Crystal; Symmetry; System; Theory; Remark; Result; expt.
orthorhombic Mg2ZnCd2O5; Imm2; -; MS-PBEl; -; volume per atom 13.9 Å^3/atom; -
NbTi5C6; P-3m1; -1.5% uniaxial strain along [0001]; PET-MAD-S 1.6 (machine-learned potential); without LO-TO splitting; ω_max(Γ) 711 cm^-1; -
cubic ReO3; Pm-3m; +0.5% uniaxial strain along [111]; r2SCAN; -; "mean density of states in a window of roughly ±0.2 eV centred on E_F 0.216 states/eV per atom; mean Fermi speed 8.854 10⁵ m/s; ħω_p (directional average) 5.851 eV; ω_p (basal plane) 5.832 eV; Drude plasma energy ħω_p along the c axis 5.889 eV; directionally averaged resistivity–mean free path product 13.02 10⁻¹⁶ Ω m²"; "ReO3 (Pm-3m): plasma energy = 5.5 eV (by Drude analysis of optical data, on a bulk sample); unstrained ReO3 (Pm-3m): plasma energy = 5.5 eV"
orthorhombic Ru2AgCu3; Amm2; -; WC; -; mean density of states in a window of roughly ±0.2 eV centred on E_F 1.223 states/eV per atom; -
tetragonal Ti5Pd; P4/mmm; -; r2SCAN; -; volume per atom 16.7 Å^3/atom; -
rhombohedral Ga2NP; R3m; (0001) biaxial strain, ε = +3%; HISS; -; "computed direct band gap 0.246 eV; elastic strain energy 23.47 meV per atom; avg. in-plane stress (+ = tension) 7.536 GPa"; -
orthorhombic GaAlB2N4; Amm2; -; PBEsol; without LO-TO splitting; ω_max(Γ) 940 cm^-1; -
ZrTe2; R-3m; -2.4% uniaxial strain along [11-20]; HSE06+D3(BJ); -; computed energy band gap 0.00 eV; -